DFT results

PBEsol gives α-cadmium(II) sulfate (space group Pmn2<sub>1</sub>, orthorhombic) a computed bandgap energy of 3.2 eV.
PBEsol+D3 predicts that LiGaGe-type lithium zinc antimonide has a computed bandgap energy of 0.4 eV.
N12 predicts that monoclinic YAlO<sub>3</sub> (space group P2<sub>1</sub>/m, monoclinic) has a computed bandgap energy of 2.9 eV.
HSE06 predicts that cubic AlTiIrNb (space group F-43m, cubic) (remark: not the ground state) has a computed bandgap energy of 0.0 eV.
PBEsol predicts that tetragonal Ga<sub>2</sub>AgLiSe<sub>4</sub> (space group I-4, tetragonal) has a computed bandgap energy of 1.2 eV. Experiment gives Li0.5Ag0.5GaSe2 (alloy, I-42d) a band gap of 2.2 eV.
r²SCAN predicts that Cd1 Cs1 F4 Tl1 (space group I4mm) has a computed bandgap energy of 4.5 eV.
revPBE0 predicts that tetragonal CdMgLi<sub>2</sub>As<sub>2</sub> (space group P-4m2, tetragonal) has a computed bandgap energy of 2.3 eV.
HSE06 predicts that orthorhombic PdPtMgGe (space group Pmmm, orthorhombic) has a computed bandgap energy of 0.0 eV.
r2SCANh gives hexagonal SbSeCl (space group P6<sub>3</sub>mc, hexagonal) a computed bandgap energy of 1.5 eV.
HSE06 gives cubic barium aluminum niobate (space group Fm-3m, cubic) a computed bandgap energy of 4.5 eV.
PBEsol gives monoclinic MoNa<sub>2</sub>O<sub>2</sub>Te<sub>2</sub> (space group C2/c, monoclinic) a computed bandgap energy of 1.1 eV.
LDA gives monoclinic SrSe<sub>2</sub> (space group C2/c, monoclinic) a computed bandgap energy of 0.5 eV.
HSE06+D3 predicts that β-InSe (space group P63/mmc) (+2% uniaxial strain along [1-100]) has a computed bandgap energy of 1.1 eV. When unstrained InSe (P63/mmc) is measured, the band gap is 1.28 eV.
r2SCAN+D3(BJ)-ATM gives hexagonal ScBC (space group P6<sub>3</sub>/mmc, hexagonal) a computed bandgap energy of 0.0 eV.
HISS predicts that orthorhombic Cr<sub>2</sub>MgO<sub>5</sub> (space group Cmcm, orthorhombic) has a computed bandgap energy of 0.0 eV.
r²SCAN gives rhombohedral ZnCdMg<sub>2</sub>Se<sub>4</sub> (space group R3m, rhombohedral) a computed bandgap energy of 1.9 eV.
HSE06 gives trigonal InScN<sub>2</sub> (space group P3m1, trigonal) (under 8 GPa pressure) a computed bandgap energy of 2.6 eV.
HSE06 gives monoclinic TiZr<sub>3</sub>Si<sub>4</sub> (space group Cm, monoclinic) a computed bandgap energy of 0.0 eV.
PBEsol predicts that rhombohedral AlZn<sub>3</sub>Mg<sub>2</sub> (space group R-3m, rhombohedral) ((0001) plane strained biaxially by -1.6%) has a computed bandgap energy of 0.0 eV.
PBEsol+D3(BJ) gives rhombohedral Al<sub>2</sub>SrP<sub>2</sub> (space group R-3m, rhombohedral) a computed bandgap energy of 0.0 eV.
HSE06 gives Ba2Zn4Al2SiGe (space group Amm2) (-0.75% uniaxial strain along [001]) a computed bandgap energy of 0.0 eV.
HISS+SOC gives rhombohedral Y<sub>3</sub>LaBa<sub>3</sub>O<sub>9</sub> (space group R3, rhombohedral) a computed bandgap energy of 5.7 eV.
HISS+SOC predicts that AgCuCdSiS4 (space group I-4) has a computed bandgap energy of 2.6 eV.
LDA predicts that tetragonal BiYO<sub>2</sub>F<sub>2</sub> (space group P-4m2, tetragonal) has a computed bandgap energy of 2.2 eV.
r²SCAN predicts that trigonal Mo<sub>2</sub>Nb<sub>2</sub>TiN<sub>5</sub> (space group P3m1, trigonal) has a computed bandgap energy of 0.0 eV.
M05 predicts that orthorhombic strontium indium oxide (space group Pnma, orthorhombic) ((010) plane strained biaxially by -2%) has a computed bandgap energy of 4.5 eV. In the lab, unstrained SrIn2O4 (tunnel structure, Pnma) shows a band gap of 3.6 eV.
r2SCAN-L predicts that Au2BrI (space group P-421m) (+1% uniaxial strain along [110], other dimensions held) has a computed bandgap energy of 1.8 eV.
HSE06 predicts that tetragonal Zn<sub>2</sub>Cu<sub>4</sub>Ca (space group I4/mmm, tetragonal) (in the unit cell of CaAg<sub>4</sub>Zn<sub>2</sub>) has a computed bandgap energy of 0.0 eV.
mBEEF predicts that orthorhombic Al<sub>3</sub>Ga<sub>5</sub>Sb<sub>4</sub>As<sub>4</sub> (space group Amm2, orthorhombic) (under uniaxial strain of +1.5% in the [100] direction) has a computed bandgap energy of 0.6 eV.
N12 gives B3PAsSb (space group P3m1) (at 2 GPa) a computed bandgap energy of 0.5 eV.
r2SCAN+rVV10 gives rhombohedral Au<sub>3</sub>Na<sub>2</sub>KSbP (space group R3m, rhombohedral) ((0001) plane strained biaxially by +1.6%) a computed bandgap energy of 0.5 eV.
r²SCAN predicts that Cs$_2$TaOBrF$_4$ (space group #107) has a computed bandgap energy of 4.5 eV.